DFT results

We ran PET-OMat-S (machine-learned potential) on Ti₄LaSr₂NaO₁₂ [P-42m] ((001) in-plane biaxial strain of -1.6%) and found that its volume per atom is 11.8 Å³ per atom. We ran EAM (force field) on Al₅Cu₃ [Pm] (uniaxial [100] strain of +2%) and found that its volume per atom is 15.1 Å³ per atom. We ran DFT (PBEsol) on antiperovskite Sc3AlC [Pm-3m] and found that its volume per atom is 17.9 Å³ per atom. When CuAl [P-1] (uniaxial [001] strain of -1%) is calculated with CHGNet 0.3.0 (machine-learned potential), the volume per atom is 14.0 Å³ per atom. When unstrained CuAl (C2/m) is measured, the volume is 14.03 Å³/atom (diffraction). We ran PET-OMat-S (machine-learned potential) on PdIrTi₂Si₄ [Pm] and found that its volume per atom is 14.7 Å³ per atom. We ran DFT (PBEsol) on MoTiN₂ [P-3m1] and found that its volume per atom is 9.6 Å³ per atom. We ran MACE-MPA-0 (machine-learned potential) on NbRuCa₂O₆ [P4/mmm] and found that its volume per atom is 12.8 Å³ per atom. We ran DFT (PBE) on Ga₂NP [P3m1] ((0001) in-plane biaxial strain of -2%) and found that its volume per atom is 15.6 Å³ per atom. We ran r2SCAN meta-GGA on NbTaN₂ [C2/m] (uniaxial [100] strain of -0.8%) and found that its volume per atom is 10.8 Å³ per atom. We ran MACE-MPA-0 (machine-learned potential) on B2 MgAg [Pm-3m] (at 12 GPa) and found that its volume per atom is 16.0 Å³ per atom. As measured, MgAg (Pm-3m) at ambient pressure has a volume of 16.85 Å³/atom (diffraction). We ran AM05 on TiAl2 [Cmmm] and found that its volume per atom is 15.6 Å³ per atom. Experiment gives it a volume of 16.09 Å³/atom (diffraction). We ran PBE+D3(BJ) on CdI2-type PtSe₂ and found that its volume per atom is 19.7 Å³ per atom. Experimentally, it has a volume of 20.18 Å³/atom (diffraction). When MnCuSb [I-4m2] (uniaxial [100] strain of -1.5%) is calculated with PET-OMat-S (machine-learned potential), the volume per atom is 18.9 Å³ per atom. We ran DFT (PBE) on PdPtSbPb [P3m1] and found that its volume per atom is 22.0 Å³ per atom. We ran PET-OMAD-S (machine-learned potential) on AlGaAsSb [R3m] and found that its volume per atom is 25.9 Å³ per atom. When Nb₃TaN₄ [Pmm2] is calculated with r2SCAN meta-GGA, the volume per atom is 10.9 Å³ per atom. We ran PBE+D3(BJ) on SnSSe [P3m1] and found that its volume per atom is 24.0 Å³ per atom. We ran WC on Na2CuCl3 [P-3m1] (at 3 GPa) and found that its volume per atom is 18.4 Å³ per atom. We ran MACE-MPA-0 (machine-learned potential) on Sr3CaPtO6 [R-3c] and found that its volume per atom is 14.7 Å³ per atom. We ran DFT (PBE) on Fe₃Co [C2/m] and found that its volume per atom is 10.6 Å³ per atom. When Sc4AlN5 [C2/m] (-2% biaxial strain in the (010) plane) is calculated with DFT (PBE), the volume per atom is 10.6 Å³ per atom. We ran DFT-LDA on Al₂GaInN₄ [P-42m] and found that its volume per atom is 11.6 Å³ per atom. We ran DFT (PBEsol) on PbFCl [P6₃/mmc] (uniaxial [0001] strain of -0.5%) and found that its volume per atom is 20.3 Å³ per atom. As measured, unstrained PbFCl (P4/nmm) has a volume of 20.40 Å³/atom (diffraction). We ran DFT (PBEsol) on InGa₃N₄ [P3m1] and found that its volume per atom is 12.4 Å³ per atom. We ran DFT (PBEsol) on cubic perovskite CsGeBr₃ and found that its volume per atom is 32.6 Å³ per atom. We ran PET-OMat-S (machine-learned potential) on InGaBSb3 [Cm] and found that its volume per atom is 27.5 Å³ per atom. We ran DFT (PBEsol) on CoAl₂Ru [Fm-3m] (20 GPa) and found that its volume per atom is 11.3 Å³ per atom. When PdTe₂ [P-3m1] is calculated with TPSS, the volume per atom is 25.0 Å³ per atom. When it is measured, the volume is 23.90 Å³/atom (113 K, diffraction). We ran DFT (PBEsol) on WTa₃C₂N₂ [Cm] and found that its volume per atom is 10.7 Å³ per atom. We ran DFT-LDA on Al₂ScN₃ [P-3m1] and found that its volume per atom is 10.7 Å³ per atom. We ran MACE-MPA-0 (machine-learned potential) on NiCoIr₁₀Mg₄B₄ [P4/m] ((001) in-plane biaxial strain of -3.6%) and found that its volume per atom is 12.4 Å³ per atom. We ran DFT (PBEsol) on hexagonal GaP and found that its volume per atom is 20.1 Å³ per atom. Measurements on GaP (F-43m) find a volume of 20.24 Å³/atom (diffraction).